DFT results

Crystal, Symmetry, measured, Theory, Mean atomic volume [A^3/atom]
ordered In0.5Al0.125Ga0.375N, Pm, -, DFT (LDA), 13.0
zinc-blende aluminum arsenide, -, volume = 22.67 Å³/atom (diffraction), rSCAN, 22.9
ordered Ba0.5Sr0.5TiO3, R3m, -, PET-OMat-S (machine-learned potential), 13.0
YSc2AlN4, Pmmm, -, DFT (LDA), 11.1
Au3HfIn3Zr, Fmm2, -, PET-MAD-S 1.6 (machine-learned potential), 19.8
Sb2OTe2, C2/m, -, PBE+D3(BJ), 26.3
As5Ga3In3P, Cm, -, DFT (PBEsol), 25.0
anti-rutile dititanium nitride, -, volume = 12.37 Å³/atom (diffraction), rVV10, 12.6